DFT results

Lu2C3N6 (R32) was studied in DFT (PBEsol), where its formation energy equals -0.78 eV per atom. CaAu4Sb2 (R-3m) was studied in DFT (PBEsol) (remark: without LO-TO splitting), where its highest zone-center phonon frequency equals 164 cm⁻¹. SbSeO (I4/mmm) was studied in DFT (LDA), where its elastic constant C11 equals 142.9 GPa, its elastic constant C12 equals 86.70 GPa, its elastic constant C13 equals 55.83 GPa, its elastic constant C33 equals 120.4 GPa and its elastic constant C44 equals -104.2 GPa. Within DFT (PBEsol), InBiF4 (C2/c) is found to have a formation energy of -2.11 eV per atom. Within hybrid DFT (HSE06), ZnHg2MgTe4 (R3m) is found to have a computed band gap of 0.74 eV. MgZnInSn (P3m1) was studied in PET-MAD-S 1.6 (machine-learned potential), where its formation energy equals 0.02 eV per atom. HfCoNiSi3 (R3m) (-0.5% biaxial strain in the (0001) plane) was studied in DFT (r2SCAN), where its lattice constant a equals 3.845 Å, its lattice constant c equals 20.18 Å, its density equals 7.337 g/cm³, its mean distance to the nearest neighbour equals 2.342 Å, its shortest distance from Co to its first shell of neighbours equals 2.334 Å and its longest distance from Co to its first shell of neighbours equals 2.562 Å. TlOsOCl4 (C2/m) was studied in hybrid DFT (HSE06), where its density of states within about 0.2 eV of the Fermi level equals 0.300 states/eV per atom. Measurements on unstrained LiO (P63/mmc) find a highest zone-centre phonon of 788 cm⁻¹ (powder, Raman). Within DFT (PBEsol), LiO (P42/mnm) (-1% biaxial strain in the (001) plane) (remark: without LO-TO splitting) is found to have a highest zone-center phonon frequency of 882 cm⁻¹. Within DFT (PBEsol), NiSi2 (Pnnm) (on the lattice of PtSi2) is found to have a lowest optical phonon at the zone centre (negative if imaginary) of 81.08 cm⁻¹. ZnCdMg2Se4 (Amm2) was studied in DFT (LDA), where its mean electron effective mass equals 0.13 electron masses. Ag3Pt (Pm-3m) (+2% uniaxial strain along [111]) was studied in DFT (PBEsol), where its volume equals 16.2 Å³ per atom. Al3NiAu2Ti2Hf (Amm2) was studied in MACE-MPA-0 (machine-learned potential), where its bulk modulus equals 135 GPa. Within optB88-vdW, Mo2S2SeTe (P3m1) is found to have a formation energy of -0.50 eV per atom. Ru3Ir (Imm2) was studied in DFT (PBEsol), where its density of states within about 0.4 eV of the Fermi level equals 0.821 states/eV per atom, its highest zone-centre vibration of the computed cell equals 255.9 cm⁻¹ and its energy of mixing from Ru and Ir in the P63/mmc structure equals -65.80 meV/atom. Within hybrid DFT (HSE06), Sn2TeS3 (R-3m) is found to have a formation energy of -0.33 eV per atom. Hg3BeS4 (P-43m) was studied in optB88-vdW (remark: doubtful: the gap is so narrow that the bands may be inverted), where its hole mass (harmonic mean over directions) equals 0.893 m_e. TiSi2C3 (P3m1) was studied in DFT (PBEsol), where its elastic constant C33 equals 405.3 GPa, its elastic constant C44 equals 26.07 GPa and its Poisson's ratio (Hill average) equals 0.337. Experiment gives unstrained SiO2 (P42/mnm) an optical gap of 8.75 eV (single crystal, 290 K, optical absorption threshold). SiO2 (Cc) (-0.8% biaxial strain in the (010) plane) was studied in HISS, where its computed smallest direct gap equals 8.569 eV. Pb2HgZnO6 (R3) was studied in DFT (r2SCAN), where its density equals 9.710 g/cm³, its mean distance to the nearest neighbour equals 2.119 Å, its lattice constant a equals 5.607 Å, its lattice constant c equals 14.63 Å, its mean distance from Zn to its 6 nearest neighbours equals 2.145 Å and its mean distance from Hg to its 6 nearest neighbours equals 2.493 Å. Within r2SCAN0, YLaO3 (P2/m) is found to have a computed band gap of 6.26 eV. When RbIO3 (R3m) is measured, the density is 4.471 g/cm³ (305 K). Within DFT (r2SCAN), RbIO3 (R3c) is found to have a density of 4.618 g/cm³, a mean distance to the nearest neighbour of 2.072 Å, a lattice constant a of 6.404 Å and a mean distance from the Rb site to its 6 nearest neighbours of 3.158 Å. Within hybrid DFT (HSE06), Ba4PBiO (I4mm) is found to have a volume of 35.0 Å³ per atom. Within DFT (r2SCAN), hexagonal WC is found to have a lowest optical phonon at the zone centre (negative if imaginary) of 569.2 cm⁻¹. MgSbSe2Br (C2/m) was studied in M06-SX, where its computed smallest direct gap equals 2.630 eV. MoLuO4Br (P-1) (+1.6% uniaxial strain along [001]) was studied in HSE06+BSE (remark: doubtful), where its binding energy of the lowest direct exciton equals 0.665 eV and its refractive index at 589 nm with excitons equals 2.101. Within DFT (PBEsol), WPbO5 (Cm) is found to have a formation energy of -1.49 eV per atom. Within RPA@r2SCAN, ZrAgGa2 (P4/mmm) is found to have a formation energy of -0.41 eV per atom. Within HISS, TiNbSi4 (C2/m) is found to have an elastic Debye temperature of 686.2 K. Within HISS, Ag2Pt5Pd (Immm) (-0.8% uniaxial strain along [001]) is found to have a density of states within about 0.2 eV of the Fermi level of 0.608 states/eV per atom, an energy relative to the unstrained cell of 0.525 meV/atom and a uniaxial stress, positive in tension of -1.138 GPa. MgZn2Se3 (P3m1) was studied in DFT (PBEsol), where its elastic constant C13 equals 37.51 GPa, its elastic constant C33 equals 104.7 GPa, its elastic constant C44 equals 17.52 GPa, its Poisson's ratio (Hill average) equals 0.334, its longitudinal speed of sound in a polycrystal equals 4.377 km/s and its transverse speed of sound in a polycrystal equals 2.187 km/s. Within DFT (PBEsol), VNa3O4 (P-43m) is found to have a volume of 14.8 Å³ per atom.